Hf$_2$Mg$_7$Ni$_2$ [Cmmm, no. 65] was studied in DFT-r2SCAN, where its computed band gap equals 0.00 eV. Al$_5$Dy$_3$O$_{12}$ garnet was studied in HSEsol (remark: 4f levels left out), where its computed band gap equals 6.15 eV. Within DFT-r2SCAN, Gd$_4$SiTe$_3$ [I4/mmm, no. 139] is found to have a computed band gap of 0.00 eV. Within DFT-HSE06, Ag$_2$CdGeSeTe$_3$ [P1, no. 1] is found to have a computed band gap of 0.87 eV. Mg$_5$Sr [P6/mmm, no. 191] (nonmagnetic calculation) was studied in r²SCAN+rVV10, where its computed band gap equals 0.00 eV. Within DFT-HSE06, NaAg3HfS4 [P-43m] is found to have a computed band gap of 2.36 eV. As$_2$Ba$_5$O$_2$ [C2/m, no. 12] was studied in DFT-HSE06, where its computed band gap equals 1.72 eV. Within DFT-HSE06, BaCuS$_3$Sc [Cmcm, no. 63] is found to have a computed band gap of 1.75 eV. When it is measured, the optical gap is 2.06 eV (at an unstated temperature, by diffuse reflectance, on a powder).